Simulation summary

Task: estimate the DFT (PBEsol) result for a slab cut parallel to the (100) plane of SnGeO4 (thickness ≈ 10 Å, indexed as {110} in the underlying tetragonal cell, Te substituted for the outermost O).
Answer: work function Φ 4.71 eV

Q: What does MACE-MPA-0 (machine-learned potential) give for Y4Hf2TiSnO14 (space group C2/m, monoclinic)?
A: The polycrystalline transverse sound velocity is 3.910 km s⁻¹ and the θ_D from elastic constants is 552.7 K.

Q: What does RPBE give for the (010) surface of WMo (space group Cmmm) (8.9 Å film) (remark: doubtful: it includes the strain energy of another functional's geometry)?
A: The surface energy γ is 2.86 J/m^2.

Task: estimate the WC result for a slab cut parallel to the (110) plane of yttrium disilicate (Y2Si2O7) (~11 Å thick, outermost O replaced by Se).
Answer: theoretical minimum vertical band gap 4.057 eV

Task: estimate the PET-MAD-S 1.6 (machine-learned potential) result for LiCaMg2 (space group P4/mmm, tetragonal).
Answer: elastic stiffness constant C44 23.54 GPa, isotropic Poisson ratio (VRH) 0.235, longitudinal sound speed in the polycrystalline material 5.399 km s⁻¹, polycrystalline transverse sound velocity 3.178 km s⁻¹ and θ_D from elastic constants 354.4 K

Q: What does rVV10 give for PbGeBr2I2 (space group P2/m, monoclinic)?
A: The lowest Γ-point phonon frequency excluding acoustic modes (imaginary reported as negative) is -40.58 1/cm.

Q: What does DFT (PBEsol) give for the (101) surface of rutile TiO2 (space group P42/mnm) (9.9 Å film)?
A: The EA is 4.61 eV.
Experiment gives TiO2 (rutile, P42/mnm) an electron affinity of 4 eV (single crystal, vacuum-reduced n-type, derived using Au work function 4.9 eV, Au Schottky barrier height).

Task: estimate the HSE06@PBE result for a two-dimensional crystal of aluminum nitride (AlN) (space group P-6m2, hexagonal) (4 layers thick).
Answer: theoretical electronic band gap 3.45 eV
Experimentally, bulk AlN (wurtzite, P63mc) has a band gap of 6.2 eV (298 K).

Q: What does MEAM (force field) give for the Co3Ni (110) surface (space group P4/mmm, tetragonal) (film thickness 6.9 Å)?
A: The surface energy γ is 2.01 J/m^2.

Task: estimate the DFT (PBE) result for a (100) slab of hafnium germanate (HfGeO4) (space group Cmmm, orthorhombic) (film thickness 9.7 Å).
Answer: EA 7.19 eV

Q: What does DFT (PBEsol) give for the (001) surface of Ta2NbGe6 (space group C222) (20.3 Å film)?
A: The surface energy γ is 2.04 J/m^2.

Task: estimate the PBE+D3(BJ) result for a neutral S vacancy in Ga4Se3S (space group P3m1) (32-atom cell, from the pure elements).
Answer: defect formation energy 3.31 eV

Q: What does DFT (PBEsol) give for the bcc tungsten (110) surface (film thickness 13.5 Å)?
A: The mean nearest-neighbour distance is 2.687 Å, the distance between the top and bottom atomic planes of the slab is 11.01 Å and the shortest interatomic distance is 2.666 Å.

Q: What does SCAN give for the OsSbSe (100) surface (space group P2_1/c, monoclinic) (film thickness 11.7 Å)?
A: The ionization energy is 4.88 eV.

Task: estimate the MACE-MPA-0 (machine-learned potential) result for the (100) surface of HfCoNiSi2 (space group I-4m2) (7.5 Å film).
Answer: surface energy γ 2.17 J/m^2

Q: What does PBE+D3(BJ) give for the point defect V_Mn (q = 0) in MnBi2Te4 (space group R-3m, rhombohedral) (cell size N_atoms = 28)?
A: The average outward displacement of the defect's nearest neighbors is 0.001 Å and the maximum change in position of a host atom is 0.257 Å.

Q: What does r2SCAN meta-GGA give for the (001) surface of Co3Cu2 (space group Immm) (19.0 Å film)?
A: The N(E) within ~0.2 eV of E_F is 0.806 states/eV per atom, the degree of spin polarisation around E_F is -65.41 % and the largest single-site spin moment (m_max) is 1.905 μB.

Task: estimate the DFT (PBE) result for a neutral Zr interstitial in HfZr4C2N3 (space group Cm) (30-atom cell, from the pure elements).
Answer: defect formation energy 10.59 eV

Q: What does DFT (PBEsol) give for the point defect Ge_As in In2Al2N3As (space group Pm, monoclinic) (sublattice concentration 1/4) (remark: doubtful)?
A: The total magnetization of the cell is 0.184 μB and the largest single-site spin moment (m_max) is 0.044 μB.

Q: What does DFT (PBE) give for the CdZn2S3 (100) surface (space group I-4m2, tetragonal) (film thickness 5.9 Å)?
A: The ionization energy is 5.90 eV.

Q: What does DFT (PBE) give for the rocksalt lead sulfide (001) surface (film thickness 18.0 Å)?
A: The surface energy γ is 0.15 J/m^2.

Q: What does optB88-vdW give for Sn substituting for P (4-fold site) in a sheet of PTaC2 (1 in 8)?
A: The N(E) within ~0.4 eV of E_F is 0.265 states/eV per atom.

Q: What does DFT (PBE) give for a two-dimensional crystal of Hf2SeSTe2 (remark: doubtful: the cell and its end members may not have kept one structure)?
A: The mixing energy relative to isostructural HfSeTe and HfSTe sheets is -1.461 meV atom⁻¹.

Q: What does DFT (PBE) give for the Na2CdSi (110) surface (space group F-43m, cubic) (film thickness 9.9 Å) (remark: doubtful)?
A: The N(E) within ~0.2 eV of E_F is 0.073 states/eV per atom.

Q: What does HSEsol give for GaAlO3 (space group R32, rhombohedral)?
A: The theoretical electronic band gap is 5.86 eV.
In experiments on GaAlO3 (alloy, R-3c), the band gap is 6.45 eV (film, XPS energy-loss onset).

Task: estimate the DFT (PBEsol) result for Ga3AlP4 (space group Amm2, orthorhombic).
Answer: average high-frequency dielectric constant 10.04 and orientationally averaged refractive index in the long-wavelength limit 3.169

Q: What does PBE+D3(BJ) give for Td-WSe2 (space group Pmn21)?
A: The mean atomic volume is 20.4 A^3/atom.
Measurements on WSe2 (P63/mmc) find a volume of 20.26 Å³/atom (diffraction).

Q: What does LDA+U give for Zn substituting for Na in NaFeO2 (space group C2/m) (1 in 8)?
A: The total magnetization of the cell is 1 μB and the largest single-site spin moment (m_max) is 4.173 μB.

Task: estimate the HSE06 hybrid DFT result for a sheet of alpha-GeSe (space group Pnma) (2 layers).
Answer: theoretical electronic band gap 1.52 eV
In the lab, GeSe (Pnma) shows a band gap of 1.26 eV (nanostructure, 4 layers, diffuse reflectance).

Q: What does r2SCAN meta-GGA give for a neutral Si-on-Co antisite in CoNiSi4 (space group R-3m) (24-atom cell)?
A: The average outward displacement of the defect's nearest neighbors is 0.110 Å and the maximum change in position of a host atom is 0.118 Å.

Q: What does DFT (PBEsol) give for the B1 cesium fluoride (110) surface (film thickness 6.3 Å)?
A: The mean nearest-neighbour distance is 2.893 Å, the distance between the top and bottom atomic planes of the slab is 4.047 Å and the shortest interatomic distance is 2.868 Å.

Q: What does DFT-LDA give for a two-dimensional crystal of nickel bromide (NiBr2) (space group R-3m, rhombohedral) (1-layer-thick film)?
A: The ionization energy is 5.99 eV.